DFT results

- RbRhSe₂ (#166): HSE calculated smallest direct gap 1.801 eV
- SiC₂N₄ (#224), +3.6% biaxial strain in the (111) plane: DD-PBE0 (remark: doubtful: the step to a band edge, which was taken from another method's bands, may not hold here) calculated smallest direct gap 7.338 eV
- ordered Hf₀.₅Zr₀.₅SiO₄ (#111), on the lattice of HfZrTi2O8: DSH calculated smallest direct gap 3.204 eV, median energy of the optical transitions 10.81 eV
- C34H42N6NiS4 (P-1): HSE06+D3(BJ) (remark: doubtful: the cell isn't fully relaxed) calculated smallest direct gap 1.380 eV
- FeGaAl (I4mm): PBE0 calculated smallest direct gap 2.139 eV
- C₂H₆Se₆ (#14), -1.5% uniaxial strain along [010]: HSE06+D3 calculated smallest direct gap 1.404 eV, energy relative to the unstrained cell 0.119 meV/atom, uniaxial stress, positive in tension -0.048 GPa
- CO₂ (#62), at 2 GPa: DD-RSH-CAM calculated smallest direct gap 12.19 eV
- ZrO₂ (#61): HSE06@PBE calculated smallest direct gap 5.791 eV [lab value: ZrO2 (monoclinic, P21/c): smallest direct gap 5.3 eV (electron energy loss spectroscopy)]
- ordered In₀.₂Ga₀.₂Al₀.₆Sb (#8): DFT-LDA calculated smallest direct gap 0.481 eV
- Cs₂Cu₂HfSe₄ (#21): DD-PBE0 calculated smallest direct gap 3.280 eV
- ordered Ga₀.₅Al₀.₅As₀.₂₅Sb₀.₇₅ (#5): HSE calculated smallest direct gap 1.356 eV
- Ge4SSe3 (Pm), +1% uniaxial strain along [010]: DFT-LDA (remark: doubtful: it relaxed to a cell whose proportions differ from the given one's by over 8%) calculated smallest direct gap 0.891 eV
- Sc₂NbVO₈ (#119), on the lattice of Y2NbVO8: GGA-PBEsol calculated smallest direct gap 2.853 eV
- Hf₄IrRh₃As₄ (#215): r2SCANh calculated smallest direct gap 0.998 eV
- ordered Mg₀.₅Zn₀.₅SnO₂ (#44): RS-DDH calculated smallest direct gap 2.977 eV
- SrZnAsH (#166): HSE calculated smallest direct gap 2.349 eV
- ordered Rb₀.₅Na₂.₅As (#71), -1% biaxial strain in the (010) plane: PBE0 calculated smallest direct gap 0.898 eV
- Ag2ZnSnS4 (I-42m): HSE calculated smallest direct gap 1.381 eV, median energy of the optical transitions 6.414 eV
- Mg5SSeTe3 (R3m): HSE calculated smallest direct gap 2.518 eV
- HfZr3S8 (C2/m), +5.4% shear strain between [010] and [100]: r2SCAN+D3(BJ) calculated smallest direct gap 1.260 eV
- ordered Mg₀.₅Zn₀.₅S₀.₅Se₀.₅ (#6), +0.8% biaxial strain in the (001) plane: HSE calculated smallest direct gap 3.156 eV
- MgAg2SiTe4 (I-42m), -1% uniaxial strain along [110]: r²SCAN calculated smallest direct gap 0.942 eV
- C₁₀H₂I₂O₂S₂ (#14), at 3 GPa: HSE12 calculated smallest direct gap 1.318 eV, hole mass (harmonic mean over directions) 0.990 m_e
- Ag₆TeO₆ (#148): GW (G₀W₀@r2SCAN) calculated smallest direct gap 1.841 eV